Computed values

ordered AlP0.5As0.5 (R3m, rhombohedral)
functional: PBEsol
elastic constant C33: 153.2 GPa
elastic constant C44: 37.45 GPa
Poisson's ratio (Hill average): 0.272
Vickers hardness (empirical estimate): 6.423 GPa
longitudinal speed of sound in a polycrystal: 6.654 km/s
transverse speed of sound in a polycrystal: 3.722 km/s

CuAu-ordered GaP0.5As0.5 (P-4m2, tetragonal)
functional: PBEsol+D3(BJ)
elastic constant C33: 121.1 GPa
elastic constant C44: 59.43 GPa
Poisson's ratio (Hill average): 0.248
Vickers hardness (empirical estimate): 7.118 GPa
longitudinal speed of sound in a polycrystal: 5.415 km/s
transverse speed of sound in a polycrystal: 3.136 km/s

InGaPAs (P-4m2, tetragonal), 2/2 superlattice
functional: r2SCAN
elastic constant C33: 109.2 GPa
elastic constant C44: 50.09 GPa
Poisson's ratio (Hill average): 0.263
Vickers hardness (empirical estimate): 5.977 GPa
longitudinal speed of sound in a polycrystal: 4.966 km/s
transverse speed of sound in a polycrystal: 2.817 km/s

ThAg2 (P6/mmm, hexagonal)
functional: PBEsol
elastic constant C33: 124.0 GPa
elastic constant C44: 35.07 GPa
Poisson's ratio (Hill average): 0.317
longitudinal speed of sound in a polycrystal: 3.677 km/s
transverse speed of sound in a polycrystal: 1.903 km/s
elastic Debye temperature: 226.4 K

Ti4P2IBr (P-6m2, hexagonal), 1/1 superlattice
functional: PBE
elastic constant C33: 170.2 GPa
elastic constant C44: 68.37 GPa
Poisson's ratio (Hill average): 0.235
longitudinal speed of sound in a polycrystal: 5.455 km/s
transverse speed of sound in a polycrystal: 3.212 km/s
elastic Debye temperature: 402.2 K

MgZnCd2O4 (P-4m2, tetragonal), 1/1 superlattice
functional: PBEsol
elastic constant C33: 142.2 GPa
elastic constant C44: 40.98 GPa
Poisson's ratio (Hill average): 0.393
longitudinal speed of sound in a polycrystal: 5.221 km/s
transverse speed of sound in a polycrystal: 2.190 km/s
elastic Debye temperature: 306.5 K

AgNi2In (P4/mmm)
functional: PBE
elastic constant C33: 156.9 GPa
elastic constant C44: 81.57 GPa
highest zone-centre vibration of the computed cell: 213.9 cm⁻¹
Poisson's ratio (Hill average): 0.322
longitudinal speed of sound in a polycrystal: 4.561 km/s
transverse speed of sound in a polycrystal: 2.335 km/s

CdMgZn2Se4 (P3m1)
functional: PBEsol
elastic constant C33: 100.6 GPa
elastic constant C44: 16.24 GPa
highest zone-centre vibration of the computed cell: 306.8 cm⁻¹

YLuO3 (P-3m1, trigonal), 2/2 superlattice
functional: PBE
elastic constant C33: 180.9 GPa
elastic constant C44: 81.83 GPa
Poisson's ratio (Hill average): 0.368
longitudinal speed of sound in a polycrystal: 5.101 km/s
transverse speed of sound in a polycrystal: 2.331 km/s
elastic Debye temperature: 330.8 K

tetragonal tungsten disilicide (I4/mmm, tetragonal)
functional: PBE
elastic constant C33: 530.3 GPa
elastic constant C44: 199.6 GPa
Poisson's ratio (Hill average): 0.163
longitudinal speed of sound in a polycrystal: 6.969 km/s
transverse speed of sound in a polycrystal: 4.424 km/s
elastic Debye temperature: 605.8 K
expt.: C33 552.3 GPa, C44 211.6 GPa, Poisson's ratio 0.15 (single crystal, ultrasonic pulse echo at room temperature), Debye temperature 625 K (single crystal, from elastic constants, from pulse-echo elastic constants at room temperature)

MoTeSe (R3m)
functional: LDA
elastic constant C33: 47.43 GPa
elastic constant C44: 20.92 GPa
highest zone-centre vibration of the computed cell: 321.8 cm⁻¹
Poisson's ratio (Hill average): 0.216

LaTeF (P63mc, hexagonal)
functional: PBEsol
elastic constant C33: 117.9 GPa
elastic constant C44: 2.35 GPa
highest zone-centre vibration of the computed cell: 238.9 cm⁻¹
Poisson's ratio (Hill average): 0.407